## BiSn2Sb3Te8 (space group Pm), two-dimensional structure, 1L nanosheet
PBE0@PBE results
calculated minimum direct band gap: 1.583 eV

## SnMg3 (space group P63/mmc)
GGA-PBE results
a: 6.346 Å
c lattice constant: 5.235 Å
crystal density: 3.486 g/cm^3
mean nearest-neighbor separation: 3.158 Å
average distance d_avg from Sn to the 12 nearest atoms: 3.187 Å

## β-MoB, (001) face, t_film = 7.7 Å
GGA-PBEsol results
electron work function: 4.36 eV

## GaN, (10-10) face, t_film = 8.3 Å
GGA-PBE results
calculated bandgap: 1.71 eV
measured: bulk GaN (hexagonal, P63mc): band gap 3.44 eV (298 K)

## ordered GeS0.5Se0.5 (space group P21/m), two-dimensional structure, 1L nanosheet
rev-vdW-DF2 results
cleavage energy: 0.50 J/m^2

## GeSi2N4 (space group Imma)
HSE results
calculated largest eigenvalue gap in the neighborhood of the Fermi level: 3.257 eV
calculated electronic gap between occupied and empty levels: 3.257 eV

## GeSb2Se2Te2 (space group R3m), neutral F interstitial, 28-atom supercell, referenced to the pure elements
PET-MAD-S 1.6 (machine-learned potential) results
remark: doubtful: it includes the strain energy of another functional's geometry
ΔEf: -2.49 eV

## δ′-Ti2N, (001) face, t_film = 8.8 Å
r²SCAN results
remark: doubtful: it includes the strain energy of another functional's geometry
surface energy σ: 2.01 J/m^2

## double perovskite MoNiSr2O6 (space group I4/m), In substituting for Ni, 1 out of 4
B3LYP results
calculated largest eigenvalue gap in the neighborhood of the Fermi level: 2.211 eV
calculated electronic gap between occupied and empty levels: 0.000 eV
total spin magnetic moment of the cell: 5 μ_B
largest atomic spin magnetic moment: 1.679 μ_B
measured: MoNiSr2O6 (I4/m): band gap 2.1 eV (nanostructure, optical absorption)

## Sn8CuAu (space group C222), (010) face, t_film = 17.4 Å
r²SCAN results
remark: doubtful: it includes the strain energy of another functional's geometry
surface energy σ: 0.41 J/m^2

## Ni2Al5 (space group P63/mmc), Co substituting for Ni (9-fold site), 1 in 8
r²SCAN results
a: 7.744 Å
c lattice constant: 7.433 Å
average bond length at the dopant site (9 nearest neighbors): 2.418 Å
relative variation of the volume per atom: -0.326 %

## ZnMgGe2O6 (space group R3)
GGA-PBE results
shear modulus (VRH average): 72.97 GPa
VRH Young's modulus: 189.8 GPa
C11: 327.2 GPa
C12: 132.7 GPa
C13: 72.29 GPa
C33: 247.0 GPa

## ZnCu3O4 (space group Pmmm)
LAK results
remark: doubtful: it includes the strain energy of another functional's geometry
formation enthalpy: -0.90 eV per atom

## HfTe2 (space group P-3m1), two-dimensional structure, thickness of 3 layers
GGA-PBEsol results
electron work function: 4.79 eV

## ordered Sn0.2Si0.8C (space group I-4), neutral C vacancy (next to 3 Si and 1 Sn), 30-atom supercell, referenced to the pure elements
DFT-LDA results
remark: doubtful: it includes the strain energy of another functional's geometry
ΔEf: 3.32 eV

## Ta2C, (10-10)-oriented film, approximately 8 Å thick
GGA-PBEsol results
a: 3.095 Å
b-axis length: 4.921 Å
mean nearest-neighbor separation: 2.135 Å
height difference Δz between the highest and lowest atoms: 6.695 Å